Simulation summary

1. YGa2Cu3O6 (yttrium gallium copper oxide) (C2/m, no. 12): MACE-MPA-0 (machine-learned potential) G_VRH 46.06 GPa, VRH Young's modulus 123.3 GPa, largest normal-mode wavenumber at the simulation cell's Brillouin-zone center 649.4 cm^-1, excess enthalpy over a mechanical mixture of R-3m YCuO2 and R-3m GaCuO2 51.85 meV per atom, ν (Hill average) 0.338, polycrystalline P-wave velocity 5.817 km/s
2. Sr2ZnAsBi (Cmc21): PET-OMat-S (machine-learned potential) G_VRH 22.55 GPa, VRH Young's modulus 55.11 GPa, ν (Hill average) 0.222, polycrystalline P-wave velocity 3.392 km/s, isotropic aggregate V_S 2.028 km/s, Debye characteristic temperature from elastic data 211.0 K
3. Cs2KNaOAt2 (Immm, no. 71): HSE06 G_VRH 4.26 GPa, VRH Young's modulus 11.35 GPa, largest normal-mode wavenumber at the simulation cell's Brillouin-zone center 275.3 cm^-1, ν (Hill average) 0.332, polycrystalline P-wave velocity 1.948 km/s, isotropic aggregate V_S 0.976 km/s
4. Mg6ZrTe8 (magnesium zirconium telluride) (Fm-3m, no. 225): PET-OMAD-S+D3(BJ) (machine-learned potential) G_VRH 28.60 GPa, VRH Young's modulus 71.78 GPa, c11 105.5 GPa, c12 20.48 GPa, c44 21.81 GPa, ν (Hill average) 0.255
5. GaAl3As4 (gallium aluminum arsenide) (I-42m, no. 121): PBEsol G_VRH 40.19 GPa, VRH Young's modulus 101.5 GPa, c11 108.1 GPa, c12 53.24 GPa, c13 53.24 GPa
6. V4InSnC2 (P-6m2): PET-MAD-S 1.6 (machine-learned potential) G_VRH 82.60 GPa, VRH Young's modulus 207.3 GPa, c11 240.3 GPa, c12 82.70 GPa, c13 96.31 GPa, c33 237.0 GPa
7. Ca2FeH6 (calcium iron hydride) (Fm-3m, no. 225): PBEsol G_VRH 47.00 GPa, VRH Young's modulus 113.3 GPa, c11 139.1 GPa, c12 26.34 GPa, c44 41.61 GPa
8. ZnAlPSe (R3m, no. 160): PET-OMat-S (machine-learned potential) G_VRH 37.56 GPa, VRH Young's modulus 95.19 GPa, c11 124.7 GPa, c12 42.89 GPa, c13 35.35 GPa, c33 136.5 GPa
9. Ga7N2P4As (R3m, no. 160): PBEsol G_VRH 48.82 GPa, VRH Young's modulus 124.7 GPa, c11 156.1 GPa, c12 62.94 GPa, c13 50.15 GPa, c33 201.1 GPa
10. Sb2Te3 (P2_1/m, no. 11): MACE-MPA-0 (machine-learned potential) G_VRH 8.65 GPa, VRH Young's modulus 22.33 GPa, ν (Hill average) 0.290, polycrystalline P-wave velocity 2.243 km/s, isotropic aggregate V_S 1.219 km/s, Debye characteristic temperature from elastic data 122.9 K [experimental value: Sb2Te3 (R-3m): shear modulus = 18 GPa (polycrystal, 300 K, resonant ultrasound), Young's modulus = 45 GPa (polycrystal, 300 K, resonant ultrasound), longitudinal speed of sound = 2900 m/s, or 2.9 km/s (bulk reference value), transverse speed of sound = 1.75 km/s (polycrystal, 300 K, resonant ultrasound), Debye temperature = 160 K]
11. Ga2SnPbSe2 (gallium tin lead selenide) (R3m, no. 160): r²SCAN+rVV10 (remark: doubtful: the cells may differ in a second way, such as a distortion that only some of them made, so their differences needn't come from the stated change) G_VRH 17.49 GPa, VRH Young's modulus 45.16 GPa
12. Sc6In2CN (Fm-3m, no. 225): PET-OMAD-S (machine-learned potential) G_VRH 82.83 GPa, VRH Young's modulus 196.2 GPa, largest normal-mode wavenumber at the simulation cell's Brillouin-zone center 524.2 cm^-1, excess enthalpy over a mechanical mixture of Pm-3m Sc3InN and Pm-3m Sc3InC -12.13 meV per atom, ν (Hill average) 0.184, polycrystalline P-wave velocity 6.593 km/s